Computed values

AM05 run on alpha-quartz GeO2 (space group P3121), -2% uniaxial strain along [0001] finished: volume = 13.5 Å³/atom; vs experiment: unstrained GeO2 (P3121): volume = 13.54 Å³/atom (298 K, diffraction)